* wurtzite BeO (P6_3mc, hexagonal), (0001)-plane biaxial strain: +1%: DFT-r2SCAN volume 7.1 Å³ per atom; vs measured: unstrained BeO (P63mc): volume = 6.90 Å³/atom (diffraction)
* TaAg2 (I4/mmm), at 9 GPa: optB88-vdW volume 16.6 Å³ per atom
* cubic LiPd2Sb (Fm-3m, cubic): DFT-PBE density of states within about 0.2 eV of the Fermi level 0.420 states/eV per atom, mean Fermi velocity 7.738 10⁵ m/s, shear modulus (Hill average) 28.90 GPa, Young's modulus (Hill average) 79.50 GPa, elastic constant C11 121.6 GPa, elastic constant C12 98.82 GPa
* trigonal TiSi3C4 (P3m1, trigonal), 3 GPa: DFT-PBEsol change in volume -1.393 %
* Hf2Zr4C3N3 (Cm): DFT-r2SCAN formation energy -1.57 eV per atom
* orthorhombic ScHf2Nb (Pmm2, orthorhombic): DFT-PBE lattice constant a 3.118 Å, lattice constant b 4.989 Å, lattice constant c 5.544 Å, density 9.530 g/cm³, mean distance to the nearest neighbour 3.050 Å
* tetragonal HfTiSi2O8 (I-4m2, tetragonal), (001)-plane biaxial strain: +1.2%: DFT-PBEsol calculated band gap 2.43 eV
* Sn2P (I41/amd): DFT-PBEsol density of states within about 0.2 eV of the Fermi level 0.370 states/eV per atom
* AlB3N4 (P-6m2): DFT (LDA) calculated smallest direct gap 2.951 eV
* D03 TaW3: DFT-PBE volume 16.5 Å³ per atom
* SnSi4C5 (R3m): GFN1-xTB (tight binding) electron effective mass 0.62 electron masses
* PbO, nanosheet: PW91 electron affinity 2.13 eV
* monoclinic PtLiAu2 (P2/m, monoclinic): DFT-PBE formation energy -0.26 eV per atom
* GeTaCSn (Pmm2): DFT-PBE density of states within about 0.2 eV of the Fermi level 0.547 states/eV per atom, mean Fermi velocity 4.709 10⁵ m/s
* cubic perovskite PbSnO3 (Pm-3m, cubic), under uniaxial strain of -1% in the [001] direction: DFT-PBEsol energy relative to the unstrained cell 1.162 meV/atom, uniaxial stress, positive in tension -2.552 GPa
* monoclinic Si3C2Ge (Pm, monoclinic): DFT-PBEsol density of states within about 0.4 eV of the Fermi level 0.128 states/eV per atom
* 3R-MoSSe, (0001)-plane biaxial strain: -2%: MACE-MPA-0+D3(BJ) (machine-learned potential) lowest optical phonon at the zone centre (negative if imaginary) 201.3 cm⁻¹
* trigonal CdHgZnS3 (P3m1, trigonal), shear strain of +6.75% between the [1-100] and [11-20] directions: DFT-PBE calculated band gap 0.45 eV
* tetragonal PbSn4Se5 (I4/mmm, tetragonal): PET-OMAD-S (machine-learned potential) volume 26.7 Å³ per atom
* monoclinic Ta2SbAsO10 (Pm, monoclinic), 10 GPa: PET-OMAD-S (machine-learned potential) volume 12.6 Å³ per atom
* monoclinic LuInAl2O6 (Cm, monoclinic): DFT-HSE06 calculated smallest direct gap 5.064 eV
* rhombohedral Mg2SnSiO6 (R3, rhombohedral), under uniaxial strain of +1.2% in the [0001] direction: HSEsol calculated smallest direct gap 5.048 eV
* orthorhombic SnSiO4 (Cmmm, orthorhombic): MACE-MPA-0+D3(BJ) (machine-learned potential) lowest optical phonon at the zone centre (negative if imaginary) 135.3 cm⁻¹
* CsGeI2Br (Fmmm): DFT-PBE density 4.389 g/cm³, mean distance to the nearest neighbour 3.145 Å, lattice constant a 8.679 Å, lattice constant b 11.83 Å, lattice constant c 15.90 Å